DFT results

revPBE run on CaSrHf2O6 (space group P4/mmm) finished: calculated E_gap = 3.93 eV
LDA run on rock-salt SnP finished: density of electronic states g(E) within roughly 0.2 eV on either side of the Fermi level = 0.313 states/eV per atom
rev-vdW-DF2 run on CdI2-type FeCl2 finished: volume per atom = 20.3 Å3/atom [measured: FeCl2 (R-3m): volume 21.91 Å³/atom (diffraction)]
PBE run on cubic perovskite AgMgF3 (space group Pm-3m) finished: lowest zone-center optical phonon frequency (negative if imaginary) = 53.83 cm⁻¹, direction-averaged optical dielectric constant = 2.752, n_∞ (orientational average) = 1.659, n_e − n_o = 0.000
r²SCAN+rVV10 run on V2S3Se, two-dimensional structure, in-plane ε_xx = ε_yy = +1% finished: calculated E_gap = 0.48 eV
PBE run on hexagonal LaH2F (space group P6/mmm, #191), uniaxial strain ∥ [11-20]: -2% finished: volume per atom = 17.4 Å3/atom
r2SCAN run on monoclinic CuAlCl4 (space group P2/m, #10) (remark: doubtful) finished: directionally averaged hole effective mass (harmonic mean) = 4.947 m_0
PBEsol run on tetragonal YNbO4 (space group P-4m2, #115) finished: lowest zone-center optical phonon frequency (negative if imaginary) = -191.7 cm⁻¹, direction-averaged optical dielectric constant = 6.692
PBE run on orthorhombic SnGe2N4 (space group Imma, #74) finished: volume per atom = 11.4 Å3/atom
revPBE run on WFe2 (space group P63/mmc) (remark: doubtful) finished: density of electronic states g(E) within roughly 0.4 eV on either side of the Fermi level = 1.045 states/eV per atom, spin polarisation near the Fermi level = 11.08 %, maximum atom-resolved spin moment = 1.553 μB
PBEsol run on hexagonal NbPBr (space group P-6m2, #187) finished: density of electronic states g(E) within roughly 0.4 eV on either side of the Fermi level = 0.683 states/eV per atom
PET-OMAD-S+D3(BJ) (machine-learned potential) run on chalcopyrite AgAlSe2 (space group I-42d, #122) finished: volume per atom = 23.3 Å3/atom [measured: volume 23.83 Å³/atom (diffraction)]
PBE run on Na2Ca6BiSbO12 (space group R-3), on the lattice of Na2Sr6BiSbO12 finished: ⟨d_NN⟩ = 2.216 Å, ⟨d_NN⟩ (Ca site, 8-fold coordination) = 2.735 Å
revPBE run on Co3PdFe3 (space group R3) finished: formation energy per atom = 0.04 eV/atom
PBE run on akimotoite (MgSiO3) (space group R-3, #148) finished: shear modulus (VRH average) = 117.0 GPa, aggregate Young's modulus Y (VRH) = 290.8 GPa, single-crystal elastic constant C11 = 416.6 GPa, single-crystal elastic constant C12 = 138.7 GPa, single-crystal elastic constant C13 = 68.48 GPa [measured: shear modulus 132 GPa (single crystal, Brillouin spectroscopy at room conditions), C11 472 GPa (ilmenite, single crystal), C12 168 GPa (ilmenite structure, 298 K), C13 78 GPa (single crystal, Brillouin spectroscopy at room conditions); MgSiO3 (phase not stated): Young's modulus 90 GPa (ceramic)]
LDA run on NaCl-type ScSb, uniaxial strain ∥ [001]: +2%, transverse dimensions constant finished: density of electronic states g(E) within roughly 0.2 eV on either side of the Fermi level = 0.189 states/eV per atom, mean magnitude of the group velocity on the Fermi surface = 6.803 10⁵ m/s, ΔE vs. the undeformed cell = 4.786 meV/atom, σ_uniaxial (tensile > 0) = 3.220 GPa
PET-OMat-S (machine-learned potential) run on monoclinic K2Hg3Ge2Te8 (space group C2, #5) finished: formation energy per atom = -0.33 eV/atom
SevenNet-l3i5 (machine-learned potential) run on CsLaCl4 (space group R-3m) finished: single-crystal elastic constant C44 = 10.27 GPa
MACE-MPA-0 (machine-learned potential) run on tetragonal La2RuAlO6 (space group I4/m, #87), ε_biax = +0.75% in the (001) plane finished: ΔE vs. the undeformed cell = 1.085 meV/atom, avg. in-plane stress (+ = tension) = 1.912 GPa
HSE06@PBE run on trigonal MgCdZn2S4 (space group P3m1, #156), 30% unlike-species pairs, P3m1 ordering finished: calculated E_gap = 2.71 eV
PBEsol run on MgZnO2 (space group Pm), +2% biaxial strain in the (010) plane, other dimensions held finished: ⟨d_NN⟩ = 1.995 Å, minimum distance from Zn to its nearest neighbors = 1.993 Å, longest Zn–X distance (X = first-shell neighbor) = 2.027 Å
r2SCAN run on PtSe2, two-dimensional structure, in-plane uniaxial ε = +1%, ⊥ shortest lattice translation finished: valence band maximum below the vacuum level = 5.94 eV
rVV10 run on rhombohedral YScIn2N4 (space group R-3m, #166) finished: calculated E_gap = 1.09 eV
PBEsol run on marcasite-type RuAs2, ε_biax = +2.4% in the (001) plane finished: ΔE vs. the undeformed cell = 23.76 meV/atom, avg. in-plane stress (+ = tension) = 9.345 GPa